Simulation summary

LDA predicts that a two-dimensional crystal of SbVS4 (P2/m, no. 10) (1-layer slab) (remark: doubtful) has a mean density of states in a window of roughly ±0.2 eV centred on E_F of 0.330 states/eV per atom.

r²SCAN predicts that TiMoSi (Ima2, no. 46) has a ΔE_f of -0.58 eV per atom.

PBE predicts that WMoN2 (P63/mmc) (under +0.75% of biaxial strain in the (0001) plane (on the ordered crystal's own axes)) has an a of 2.876 Å and a cell parameter along the c axis of 11.47 Å.

PBE0 gives a neutral Ru-site vacancy (V_{Ru}) in FeSi-type RuSi (32 atoms per supercell) a calculated largest gap near E_F of 0.767 eV and a calculated E_LUMO − E_HOMO of 0.000 eV. When undoped RuSi (P213) is measured, the band gap is 0.31 eV (activated resistivity).

PBEsol predicts that a (11-20)-oriented surface of AuCuSn2 (P-3m1, no. 164) (6.5 Å thick film) has a mean density of states in a window of roughly ±0.2 eV centred on E_F of 0.576 states/eV per atom.

PBEsol gives ZrSiN2O (Cm, no. 8) a D_calc of 3.813 g cm⁻³, a mean nearest-neighbour (NN) spacing of 1.778 Å, an a of 5.493 Å, a cell length b of 9.833 Å, a cell parameter along the c axis of 5.343 Å and a β angle of the conventional unit cell of 99.58 degrees.

PBE gives a neutral Ta-site vacancy (V_{Ta}) (site 3 of 3) in ordered Ta0.5Nb0.5N (Pm, no. 6) (vs. pure elements, 24 atoms/cell) a ΔE_f of 4.05 eV.

LDA gives HfN (P63/mmc, no. 194) a mean atomic volume of 11.2 Å^3/atom. In the lab, HfN (Fm-3m) shows a volume of 11.53 Å³/atom (diffraction).

MACE-MPA-0 (machine-learned potential) predicts that Ba2TaSnO6 (P4/mmm, no. 123) has a ΔE_f of -2.70 eV per atom.

r²SCAN predicts that zinc-blende BP (F-43m) has a mean atomic volume of 11.7 Å^3/atom. When BP (F-43m) is measured, the volume is 11.68 Å³/atom (diffraction).

PET-OMAD-S (machine-learned potential) gives IrRu (C2/m) an alloy formation energy referenced to the P63/mmc phases of ruthenium and iridium of -61.09 meV per atom.

PBEsol gives Hf3ZrO8 (P1) a D_calc of 9.183 g cm⁻³, a mean nearest-neighbour (NN) spacing of 2.069 Å, an a of 5.091 Å, a cell length b of 5.172 Å, a cell parameter along the c axis of 5.258 Å and an average nearest-neighbor distance around Hf (CN = 7) of 2.132 Å.

r²SCAN predicts that I substituting for Cl (I_{Cl}) in YBi2O4Cl (P4/mmm, no. 123) (1 in every 4 substituted) has an a of 3.878 Å, a cell parameter along the c axis of 9.181 Å, a mean distance between the dopant and its 20 nearest neighbours of 3.660 Å and a volume change per atom of 3.062 %.

PET-OMAD-S+D3(BJ) (machine-learned potential) predicts that a two-dimensional crystal of ordered In0.5Ga0.5S0.75Te0.25 (Cm, no. 8) (2-layer) has a cleavage energy E_cl of 0.40 J m⁻².

LDA gives the (110) surface of rutile TiO2 (P42/mnm) (16.1 Å film) a surface energy per unit area of 0.93 J m⁻². Experimentally, TiO2 (rutile, P42/mnm) has a mean surface energy of 2.2 J/m² (calorimetry).

LDA predicts that CuRh2Se4 (I41/amd) has a mean density of states in a window of roughly ±0.4 eV centred on E_F of 0.439 states/eV per atom.